{"compound": "monoclinic Au8Fe3", "space_group": "C2/m", "system": "spin-unpolarized", "method": "DFT-HSE06", "remark": "doubtful: it includes the strain energy of another functional's geometry", "ΔE relative to the FM-initialized calculation [meV per Fe atom]": 3184}
{"compound": "cubic MoMgF6", "space_group": "Fm-3m", "method": "DFT (LDA)", "near-Fermi-level density of states (DOS, window half-width ≈ 0.2 eV) [states/eV per atom]": 0.860, "spin polarization ratio near the Fermi energy [%]": 100, "max. atomic spin moment m_s [μ_B]": 1.056}
{"compound": "rhombohedral KRbCl2F12", "space_group": "R-3", "system": "+2% biaxial (11-20) strain at constant perpendicular cell length", "method": "DFT-HSE06", "computed band gap E_g [eV]": 4.66}
{"compound": "cubic ScB3N4", "space_group": "P-43m", "system": "ordered P-43m structure", "method": "DFT-PBEsol", "mean atomic volume [Å3/atom]": 7.7}
{"compound": "monoclinic ordered GeSe0.25Te0.75", "space_group": "Pm", "system": "+0.8% uniaxial deformation along [100]", "method": "DFT-r2SCAN", "hole effective mass m_h* harmonically averaged over directions [mₑ]": 0.117}
{"compound": "orthorhombic lanthanum tantalate (LaTaO4)", "space_group": "Cmc2_1", "method": "DFT-HSE06", "computed minimum direct band gap [eV]": 4.951}
{"compound": "B2 HfNi", "space_group": "Pm-3m", "method": "WC", "remark": "doubtful: it includes the strain energy of another functional's geometry", "total-energy difference E − E_P31m [meV/atom]": 0.750}
{"compound": "triclinic AlAgIBr3", "space_group": "P1", "method": "BLYP", "computed band gap E_g [eV]": 3.05}
{"compound": "hexagonal gallium ferrite (FeGaO3)", "space_group": "P6_3/mmc", "system": "moments aligned ↑↑↓↓", "method": "LDA+U", "magnetic moment [μ_B/atom]": 0.00, "experimental value": "FeGaO3 (orthorhombic Pc2_1n, Pna21): saturation moment per atom 0.09 μB (ceramic, 5 K, vibrating sample magnetometry)"}
{"compound": "SrCaSn2O6", "space_group": "P4/mmm", "system": "on the lattice of BaCaSn2O6", "method": "DFT-HSE06", "mean NN distance [Å]": 2.201, "average nearest-neighbor distance at the 12-coordinate Sr site [Å]": 2.887}
{"compound": "YHf4Fe5", "space_group": "P4/mmm", "method": "DFT-r2SCAN", "mean atomic volume [Å3/atom]": 15.7}
{"compound": "triclinic SnCrRbSe4", "space_group": "P1", "system": "ordered, space group P1, 56% unlike pairs", "method": "DFT-PBEsol", "magnetic moment [μ_B/atom]": 0.43}
{"compound": "orthorhombic Cu3PbO2Se2", "space_group": "Fmm2", "method": "DFT-r2SCAN", "computed band gap E_g [eV]": 0.00}
{"compound": "trigonal TiV2S4Se2", "space_group": "P3m1", "system": "using the V2CrS4Se2 cell parameters", "method": "rev-vdW-DF2", "magnetic moment [μ_B/atom]": 0.17}
{"compound": "AgCuIn4", "space_group": "C2/m", "method": "DFT-r2SCAN", "computed band gap E_g [eV]": 0.00}
{"compound": "triclinic C10H15N3S8", "space_group": "P1", "method": "r2SCAN+D3(BJ)", "remark": "doubtful", "electron effective mass [mₑ]": 3.04}
{"compound": "β-tin selenide", "system": "+3% biaxial (001) strain at constant perpendicular cell length", "method": "AK13", "hole effective mass m_h* harmonically averaged over directions [mₑ]": 0.163, "experimental value": "unstrained SnSe (Pnma): hole mass 0.35 m_e (photoemission)"}
{"compound": "Re3Ir", "space_group": "Pm-3m", "system": "on the lattice of Mn3Ir", "method": "DFT (LDA)", "near-Fermi-level density of states (DOS, window half-width ≈ 0.2 eV) [states/eV per atom]": 0.609, "mean Fermi speed [10⁵ m/s]": 7.157, "Hill shear modulus [GPa]": 473.3, "Hill Young's modulus E_H [GPa]": 1241, "C11 [GPa]": 1486, "C12 [GPa]": 901.3}
{"compound": "tetragonal CoIrOs4Si2", "space_group": "P-4m2", "method": "PET-OMat-S (machine-learned potential)", "Hill shear modulus [GPa]": 97.29, "Hill Young's modulus E_H [GPa]": 263.2, "C11 [GPa]": 383.9, "C12 [GPa]": 271.5, "C13 [GPa]": 235.2, "C33 [GPa]": 424.3}
{"compound": "titanium disulfide (TiS2)", "system": "sheet", "method": "rev-vdW-DF2", "computed band gap E_g [eV]": 0.00}
{"compound": "tetragonal hafnium silicon selenide (HfSiSe)", "space_group": "P4/nmm", "method": "DFT-PBEsol", "bulk elastic modulus [GPa]": 127}
{"compound": "cubic CuMg3N", "space_group": "Pm-3m", "method": "WC", "near-Fermi-level density of states (DOS, window half-width ≈ 0.2 eV) [states/eV per atom]": 0.286}
{"compound": "SnPt3S8", "space_group": "C2/m", "method": "rev-vdW-DF2", "formation energy [eV atom⁻¹]": -0.50}
{"compound": "tetragonal MnK2Cl4Br2", "space_group": "I4/mmm", "system": "under uniaxial strain of +2.4% in the [001] direction, other dimensions fixed", "method": "DFT-PBEsol", "mean NN distance [Å]": 2.562, "minimum first-shell coordination distance d_min of Br [Å]": 2.444, "d_max from Br to its first coordination shell [Å]": 2.444}